{"compound": "ordered Al0.5Ga0.5Sb", "space_group": "P-4m2, no. 115", "method": "PBE", "remark": "without LO-TO splitting", "maximum zone-center phonon frequency (no LO-TO splitting) [cm-1]": 315}
{"compound": "ScAsSe2Te", "system": "two-dimensional crystal", "method": "PET-OMAD-S (machine-learned potential)", "remark": "without LO-TO splitting", "maximum zone-center phonon frequency (no LO-TO splitting) [cm-1]": 268}
{"compound": "iridium monosilicide", "space_group": "P213, no. 198", "system": "+1% strain along [001], no Poisson relaxation", "method": "CHGNet 0.3.0 (machine-learned potential)", "remark": "without LO-TO splitting", "maximum zone-center phonon frequency (no LO-TO splitting) [cm-1]": 209}
{"compound": "Ba2CaCl6", "space_group": "I4/mmm", "method": "PBE", "remark": "without LO-TO splitting", "maximum zone-center phonon frequency (no LO-TO splitting) [cm-1]": 317}
{"compound": "niobium iron antimonide half-Heusler", "method": "PET-OMat-S (machine-learned potential)", "remark": "without LO-TO splitting", "maximum zone-center phonon frequency (no LO-TO splitting) [cm-1]": 268}
{"compound": "ordered Ba0.5Ca0.5O", "space_group": "R-3m, no. 166", "method": "MACE-MPA-0 (machine-learned potential)", "remark": "without LO-TO splitting", "maximum zone-center phonon frequency (no LO-TO splitting) [cm-1]": 510}
{"compound": "2H-silicon carbide", "system": "+2.4% (10-10) biaxial strain", "method": "PBEsol", "remark": "without LO-TO splitting", "maximum zone-center phonon frequency (no LO-TO splitting) [cm-1]": 781, "lab value": "unstrained SiC (3-layer polytype, F-43m): highest zone-centre phonon = 795 cm⁻¹ (Raman)"}
{"compound": "brucite (MgH2O2)", "system": "applied [0001]–[1-100] shear of +6.75%", "method": "MACE-MPA-0+D3(BJ) (machine-learned potential)", "remark": "without LO-TO splitting", "maximum zone-center phonon frequency (no LO-TO splitting) [cm-1]": 3756, "lab value": "unstrained MgH2O2 (layered 1T brucite type, P-3m1): highest zone-centre phonon = 3650 cm⁻¹ (Raman spectroscopy)"}
{"compound": "ordered Cd0.8Hg0.2Te", "space_group": "Imm2, no. 44", "method": "LDA", "remark": "without LO-TO splitting", "maximum zone-center phonon frequency (no LO-TO splitting) [cm-1]": 170}
{"compound": "TiCoSi", "space_group": "P-62m, no. 189", "method": "SevenNet-0 (machine-learned potential)", "remark": "without LO-TO splitting", "maximum zone-center phonon frequency (no LO-TO splitting) [cm-1]": 396}
{"compound": "Ta3Si5C8", "space_group": "P-4, no. 81", "method": "PET-OMAD-S (machine-learned potential)", "remark": "without LO-TO splitting", "maximum zone-center phonon frequency (no LO-TO splitting) [cm-1]": 794}
{"compound": "niobium arsenide", "space_group": "I41md, no. 109", "system": "+2.4% (001) biaxial strain, out-of-plane dimension fixed", "method": "PBEsol", "remark": "without LO-TO splitting", "maximum zone-center phonon frequency (no LO-TO splitting) [cm-1]": 248, "lab value": "unstrained NbAs (body-centred tetragonal, non-centrosymmetric (C4v), I41md): highest zone-centre phonon = 275 cm⁻¹ (single crystal, 300 K, Raman spectroscopy)"}
{"compound": "ordered Si0.5Ge0.5", "space_group": "P3m1, no. 156", "system": "-0.75% (0001) biaxial strain", "method": "PBEsol", "remark": "without LO-TO splitting", "maximum zone-center phonon frequency (no LO-TO splitting) [cm-1]": 471, "lab value": "Si0.5Ge0.5 (diamond-type random alloy, Fd-3m): highest zone-centre phonon = 490 cm⁻¹ (film, 300 K, Raman scattering)"}
{"compound": "GaAl2Sb2As", "space_group": "Imm2, no. 44", "method": "PET-OMat-S (machine-learned potential)", "remark": "without LO-TO splitting", "maximum zone-center phonon frequency (no LO-TO splitting) [cm-1]": 335}
{"compound": "4H-Ge", "space_group": "P63/mmc", "method": "r²SCAN", "remark": "without LO-TO splitting", "maximum zone-center phonon frequency (no LO-TO splitting) [cm-1]": 301, "lab value": "Ge (diamond, Fd-3m): highest zone-centre phonon = 300.7 cm⁻¹ (single crystal, 298 K, Raman scattering)"}
{"compound": "NaLaBi", "space_group": "I4/mmm", "method": "MACE-MPA-0 (machine-learned potential)", "remark": "without LO-TO splitting", "maximum zone-center phonon frequency (no LO-TO splitting) [cm-1]": 127}